First-principles data

We ran r2SCAN on Th2N2Te [I4/mmm] and found that its N EFG V_zz is 0.74 10²¹ V/m², its field-gradient asymmetry (V_xx − V_yy)/V_zz at the N nucleus is 0.00 and its C_Q(¹⁴N) is 0.367 MHz.
When Pd2LaBaAs2 [P-3m1] is calculated with r2SCAN with the coupling to phonons, the γ (r2SCAN, with SOC correction if any) is 4.58 mJ/(mol K²).
We ran r2SCAN on Bi3BaK2O9 [P-3m1] and found that its E_form is -1.53 eV per atom.
When a CuTi2Si2(10-1) slab [C2/m] is calculated with r2SCAN, the WF is 3.89 eV.
We ran r2SCAN on a double perovskite RuTbSr2O6(010) slab and found that its specific surface energy is 1.30 J/m^2.
When HfRb2O3 [Pnma] is calculated with r2SCAN, the mean atomic volume is 19.3 Å³ per atom.
When Lu2NiMnO6 [P21/c] is calculated with r2SCAN+U, the E_form is -2.84 eV per atom.
When GeSiO4 [P3121] (temperature: 300) is calculated with r2SCAN, the c-axis lattice thermal conductivity at 300 K from the Boltzmann transport equation with r2SCAN is 9.49 W/m·K.
We ran r2SCAN on Y4Al4O11 [P1] and found that its mean atomic volume is 10.7 Å³ per atom.
When Ca2BaP2 [P-3m1] is calculated with r2SCAN+rVV10, the calculated direct band gap is 1.77 eV.
We ran r2SCAN on PbTh2C [R-3m] and found that its mean atomic volume is 25.6 Å³ per atom.
We ran r2SCAN on CuPdHf4 [Cmmm] and found that its bulk elastic modulus is 135 GPa.
When Zn2GeS4 [I-4] is calculated with r2SCAN, the E_form is -0.71 eV per atom.
We ran Boltzmann equation in r2SCAN+rVV10 on CdInSbTe [Pca21] (temperature: 300) and found that its average lattice thermal conductivity at 300 K from the Boltzmann transport equation with r2SCAN is 3.60 W/m·K, its lattice contribution to the thermal conductivity along the least conducting axis at 300 K, calculated by solving the BTE with the r²SCAN functional is 3.43 W/m·K, its ratio of maximum to minimum directional lattice thermal conductivity at 300 K from the Boltzmann transport equation with the r2SCAN functional is 1.15, its mean relative phonon linewidth at 300 K (BTE, r2SCAN) is 2.00 % and its off-diagonal share of the lattice thermal conductivity at 300 K from r2SCAN Boltzmann transport is 3.00 %.
When SnSc3B [Pm-3m] is calculated with the Boltzmann equation for a metal (r2SCAN, scaled by Ziman's formula, with PBEsol's spin-orbit correction), the phonon-limited electrical resistivity at 77 K from the Ziman formula is 6.43 μΩ·cm.
When FeCu4La4BaO13 [P4/m] is calculated with r2SCAN+U, the maximum atomic magnetic moment μ_max is 3.85 μB, the saturation magnetic polarisation J_s is 0.00 T, the absolute spin polarisation at the Fermi level is 0.00 % and the FM stabilisation energy against the most favourable competing order is -70 meV per magnetic atom.
When Pt3ZnO6 [Cmmm] is calculated with HSE06, the E_form is -0.73 eV per atom.
We ran r2SCAN+rVV10 on Nb4H3Se2S6 [P63/mmc] and found that its exfoliation energy normalised by in-plane area is 21.9 meV/Å^2.
When Al3CuHf2 [R-3m] is calculated with r2SCAN, the bulk elastic modulus is 134 GPa.
We ran Boltzmann equation in r2SCAN on Cd3MgS4 [P-43m] and found that its off-diagonal share of the lattice thermal conductivity at 300 K from r2SCAN Boltzmann transport is 2.00 %, its ratio of maximum to minimum directional lattice thermal conductivity at 300 K from the Boltzmann transport equation with the r2SCAN functional is 1.00, its lattice thermal conductivity along the least conductive direction at 300 K (r2SCAN) is 8.84 W/m·K, its mean relative phonon linewidth at 300 K (BTE, r2SCAN) is 1.40 % and its average lattice thermal conductivity at 300 K from the Boltzmann transport equation with r2SCAN is 8.84 W/m·K.
When 3R-silver gallium oxide is calculated with HSE06, the mean atomic volume is 12.0 Å³ per atom. As measured, AgGaO2 (Pna21) has a volume of 13.59 Å³/atom (293 K, diffraction).
When Na4GaAl2Si3O12Br [Cc] is calculated with r2SCAN, the mass density is 2.65 g/cm^3, the energy relative to competing phases is 0 meV per atom and the cohesive energy (E_coh) is 5.53 eV per atom.
We ran r2SCAN on CoSc2Ge2 [C2/m] and found that its hyperbolic bandwidth is 0.00 eV, its chroma √(a*² + b*²) is 4, its L* is 74, its a* value is -2, its b* color value (+ yellow, − blue) is 3 and its minimum plasma energy over polarizations is 1.30 eV.
When a Lu3Sb2Se(010) slab [Immm] is calculated with r2SCAN, the specific surface energy is 0.60 J/m^2.
We ran r2SCAN on Ni3Y4Ge [Pm] and found that its G-modulus is 34 GPa and its Young's modulus is 89 GPa.
When β-trilithium arsenate is calculated with MPB, on r2SCAN with the gap of HSE06, the minimum center-to-center spacing of two waveguides at a wavelength of 1550 nm is 4823 nm.
We ran r2SCAN+rVV10 on HgP2 [P63/mmc] and found that its G-modulus is 19 GPa and its Young's modulus is 47 GPa.
We ran B3LYP, of the electrons alone, at long wavelengths on LiTaO3 [R-3c] and found that its refractive index anisotropy (Δn) is 0.080 and its n is 2.141. Measurements on LiTaO3 (R3c) find a size of the birefringence of 0.006 (single crystal, at 589 nm) and a refractive index of 2.18 (at 633 nm, zero field).
We ran ensemble Monte Carlo (on r2SCAN's valleys corrected by HSE06) on Al3AgAs2Te2 [P-4m2] and found that its relative decrease in electron velocity between the peak-velocity field and twice that field is 17 %, its maximum of the electron velocity–field curve is 1.26 10⁷ cm/s, its applied field needed to bring electrons to 90% of their highest drift velocity is 44 kV/cm, its electron drift mobility in the field direction from Monte Carlo simulation is 430 cm² V⁻¹ s⁻¹, its mean electron energy ⟨E⟩ (F = 100 kV/cm) is 0.271 eV and its mean electron velocity over the first 50 nm of travel (E = 100 kV/cm) is 1.61 10⁷ cm/s.
When In5IrMg [P4/mmm] is calculated with r2SCAN, the mean atomic volume is 22.7 Å³ per atom.
We ran Slack's formula on r2SCAN's elastic constants on MgAg2GeO4 [I-4] and found that its lattice thermal conductivity at 300 K from the Slack model is 0.2 W/m·K.
When CdMg2O3 [Immm] is calculated with r2SCAN+rVV10, averaged at 300 K, the average effective mass of holes is 1.38 m_e.